Simulation summary

When Ru3TaTi2 in P4/mmm is calculated with revPBE, the theoretical energy band gap is 0.0 eV.

We ran DFT-PBE on ZnMg2O3 in P-3m1 (-1% strain applied along the [0001] axis) and found that its lowest Γ-point phonon frequency excluding acoustic modes (imaginary reported as negative) is 134.9 cm-1.

We ran HSEsol on VBiSe4 in P21/m (initialized in the P21 phase) (remark: doubtful: it includes the strain energy of another functional's geometry) and found that its total energy with respect to the Cmcm structure is -38.57 meV/atom.

When ordered Zr0.5Ti0.5N in R-3m is calculated with DFT-PBEsol (remark: doubtful: it includes the strain energy of another functional's geometry), the total energy with respect to the P-6m2 structure is -84.14 meV/atom.

When a nanosheet of HgCl2 (mercury dichloride) is calculated with DFT-PBEsol, the ⟨dNN⟩ is 2.512 Å, the vertical height h between the lowest and highest atoms is 3.080 Å, the cell length a is 3.971 Å and the average nearest-neighbor distance at the 2-coordinate Cl site is 2.512 Å.

When LaYPt4Pb4 in P4mm is calculated with PET-MAD-S 1.6 (machine-learned potential), the mean atomic volume is 25 Å³/atom.

When Ni4PtFe in P3m1 (+0.5% isotropic strain within the (0001) plane) is calculated with DFT-PBEsol, the theoretical energy band gap is 0.0 eV.

When Ag2NaSbS4 in I-42m (at 4 GPa) is calculated with DFT-PBE, the mean atomic volume is 24 Å³/atom.

We ran DFT (LDA) on TiB in Pnma (-0.5% biaxial strain in the (001) plane) and found that its mean atomic volume is 10 Å³/atom. In the lab, unstrained TiB (Pnma) shows a volume of 10.67 Å³/atom (diffraction).

We ran CHGNet 0.3.0 (machine-learned potential) on VHfO4 in P-4m2 and found that its mean atomic volume is 11 Å³/atom.

When AlIn5N6 in P31m is calculated with DFT (LDA), the density is 6.740 g cm⁻³, the ⟨dNN⟩ is 2.023 Å, the cell length a is 5.932 Å, the c-axis length is 5.538 Å and the average nearest-neighbor distance at the 4-coordinate Al site is 1.898 Å.

When BiCuAg2 in Pmm2 is calculated with PBE+SOC, the density of states within about 0.2 eV of the Fermi energy is 0.342 states/eV per atom.

When zinc-blende TiC in F-43m is calculated with DFT (LDA), the B0 is 181 GPa. Experiment gives TiC (Fm-3m) a bulk modulus of 240 GPa.

We ran SevenNet-0 (machine-learned potential) on Co3PbC in Pm-3m and found that its B0 is 154 GPa.

We ran PBE+U on hexagonal perovskite rubidium nickel trichloride and found that its net magnetization is 0.4 μB per atom.

We ran PET-OMAD-S (machine-learned potential) on HfTiCN in R3m (strained +2.25% in shear between [1-100] and [0001]) and found that its strain energy per atom is 3.341 meV/atom and its shearing stress (τ) is 4.422 GPa.